Computed values

## Ga2O3 (P-3m1)
DFT-r2SCAN results
hole effective mass m_h* harmonically averaged over directions: 0.895 m_e

## Pt2NI (P-4m2)
MACE-MPA-0 (machine-learned potential) results
elastic constant C44: 13.33 GPa
Voigt-Reuss-Hill Poisson ratio ν_VRH: 0.384
longitudinal wave velocity of the polycrystalline aggregate: 2.878 km/s
shear sound speed (polycrystalline): 1.247 km/s
Debye temperature from elastic constants: 156.4 K

## ZrTiVSi3 (Amm2), +2.25% shear strain between [001] and [010]
DFT-PBEsol results
N(E) within ~0.2 eV of E_F: 0.475 states/eV per atom
strain energy E_s: 2.760 meV/atom
stress in shear: 2.598 GPa

## Ge3Si3N8 (P-6), under uniaxial strain of +3% in the [0001] direction
DFT-PBEsol results
remark: doubtful
strain energy E_s: 12.80 meV/atom

## β-MnO2 (P42/mnm)
DFT-PBEsol results
remark: not the ground state
net magnetic moment μ: 1.00 μB/atom

## ReMoO6 (P4mm)
SevenNet-0 (machine-learned potential) results
elastic constant C44: 51.70 GPa
Voigt-Reuss-Hill Poisson ratio ν_VRH: 0.283
longitudinal wave velocity of the polycrystalline aggregate: 6.758 km/s
shear sound speed (polycrystalline): 3.718 km/s
Debye temperature from elastic constants: 509.7 K

## BaFe2P2 (I4/mmm), -3% biaxial strain parallel to (100)
DFT-PBE results
N(E) within ~0.2 eV of E_F: 0.479 states/eV per atom

## Rb3K3Cu2O2 (P-4m2)
SevenNet-0 (machine-learned potential) results
lowest zone-center optical phonon frequency (negative if imaginary): 26.77 cm-1

## Mg3CdZn2O6 (P3m1)
DFT-PBEsol results
hole effective mass m_h* harmonically averaged over directions: 0.843 m_e

## hcp ruthenium metal, +1.5% biaxial strain parallel to (10-10)
EAM (force field) results
V/N: 14.1 Å^3/atom
expt.: unstrained Ru (P63/mmc): volume 13.55 Å³/atom (diffraction)

## CdZnTe2 (I-42d)
Stillinger-Weber (force field) results
V/N: 31.1 Å^3/atom

## LaLuO3 (lanthanum lutetium oxide) (P21/m), +2% biaxial strain parallel to (001)
HSE06@PBE results
calculated energy gap: 6.01 eV
expt.: unstrained LaLuO3 (perovskite, Pnma): optical gap 5.6 eV

## α-calcium fluoride, +0.5% biaxial strain parallel to (001)
PBE+D3 results
calculated E_g (direct): 7.282 eV
expt.: unstrained CaF2 (fluorite, Fm-3m): smallest direct gap 11.7 eV (single crystal, Γ15-Γ1 interband transition, above exciton peak, reflection spectra)

## Ta2O5 (tantala) (Pbam)
DFT-PBE results
relative energy vs. the Pmmn polymorph: 58.68 meV/atom

## ScBi2FeO6 (R3), +2.4% uniaxial strain along [0001]
DFT-PBEsol results
⟨ε_⊥⟩: -0.404 %

## zinc-blende HfC (F-43m), +1.2% uniaxial strain along [111]
SevenNet-l3i5+D3(BJ) (machine-learned potential) results
lowest zone-center optical phonon frequency (negative if imaginary): 480.1 cm-1